Calculated properties

Task: estimate the r2SCAN+D4 result for ZrO(SeO₃) [#62].
Answer: V/N 14.9 Å³ per atom

Task: estimate the r2SCAN result for MgAl2SiP4 [Cm].
Answer: V/N 20.7 Å³ per atom

Q: What does r2SCAN+D4 give for ScHf [#129]?
A: The V/N is 23.3 Å³ per atom.

Q: What does r2SCAN give for ZnPt4S5 [I-4m2]?
A: The V/N is 18.9 Å³ per atom.

Task: estimate the r2SCAN result for TiRuSi [#62].
Answer: V/N 14.4 Å³ per atom
As measured, TiRuSi (Ima2) has a volume of 14.16 Å³/atom (diffraction).

Task: estimate the r2SCAN result for Ca2MgZn [Fm-3m].
Answer: V/N 27.6 Å³ per atom

Q: What does r2SCAN give for Hf2OsRh [P4/mmm]?
A: The V/N is 17.1 Å³ per atom.

Q: What does vdW-DF3-opt2 give for LiTe₂ [#139]?
A: The V/N is 26.2 Å³ per atom.

Q: What does r2SCAN+rVV10 give for Cs₂NaCdBiTe [#26]?
A: The V/N is 37.5 Å³ per atom.

Q: What does r2SCAN+rVV10 give for Ag₇TlSe [#129]?
A: The V/N is 19.5 Å³ per atom.

Q: What does r2SCAN+rVV10 give for SnF₃ [#167]?
A: The V/N is 18.9 Å³ per atom.

Q: What does r2SCAN give for Heusler Fe2TiSn [Fm-3m]?
A: The V/N is 14.4 Å³ per atom.
In the lab, it shows a volume of 13.96 Å³/atom (diffraction).

Task: estimate the r2SCAN result for ScAl₁₄N₁₅ [#36].
Answer: V/N 10.6 Å³ per atom

Task: estimate the r2SCAN+rVV10 result for NiS₂ (nickel disulphide) [#227].
Answer: V/N 16.9 Å³ per atom
Experiment gives NiS2 (Pa-3) a volume of 15.32 Å³/atom (295 K, diffraction).

Q: What does r2SCAN give for Ge₂ON₂ [#38]?
A: The V/N is 15.3 Å³ per atom.
Measurements on Ge2ON2 (Cmc21) find a volume of 13.68 Å³/atom (diffraction).

Q: What does r2SCAN give for chalcopyrite CuAlS2 [I-42d]?
A: The V/N is 18.3 Å³ per atom.
Measurements on it find a volume of 18.57 Å³/atom (diffraction).

Q: What does r2SCAN+D4 give for ZnSe2O5 [Pbcn]?
A: The V/N is 13.3 Å³ per atom.

Task: estimate the r2SCAN+rVV10 result for Zn2AsI [Pna21].
Answer: V/N 26.8 Å³ per atom

Q: What does r2SCAN give for NiIr₂O₆ [#136]?
A: The V/N is 10.3 Å³ per atom.

Q: What does r2SCAN give for Ni₃Ga₃Al [#160]?
A: The V/N is 13.0 Å³ per atom.

Task: estimate the r2SCAN result for PdPt₄S₅ [#66].
Answer: V/N 18.7 Å³ per atom

Task: estimate the r2SCAN result for Al₂CN [#164].
Answer: V/N 10.6 Å³ per atom

Q: What does r2SCAN give for BaVO₃ [#194]?
A: The V/N is 13.0 Å³ per atom.

Q: What does r2SCAN give for Mg₆Ti₂TaO₅N₄ [#164]?
A: The V/N is 9.6 Å³ per atom.

Task: estimate the r2SCAN+rVV10 result for K₂BaPdV₂O₈ [#2].
Answer: V/N 15.5 Å³ per atom

Task: estimate the r2SCAN result for Ba₂MgSb₂O₈ [#12].
Answer: V/N 15.7 Å³ per atom

Task: estimate the r2SCAN result for Ni₃SeS₂ [#44].
Answer: V/N 16.7 Å³ per atom

Q: What does vdW-DF3-opt2 give for La₄S₂Br₃ [#164]?
A: The V/N is 28.3 Å³ per atom.

Task: estimate the r2SCAN result for Al₇BN₈ [#156].
Answer: V/N 9.8 Å³ per atom

Q: What does PBEsol give for CaScAu₂ [#225]?
A: The V/N is 20.5 Å³ per atom.

Q: What does r2SCAN give for LiCaTiTaO6 [P42/n]?
A: The V/N is 10.8 Å³ per atom.

Q: What does r2SCAN+rVV10 give for 6R-tantalum disulphide [#160]?
A: The V/N is 19.4 Å³ per atom.
In experiments on TaS2 (Fmm2), the volume is 35.06 Å³/atom (diffraction).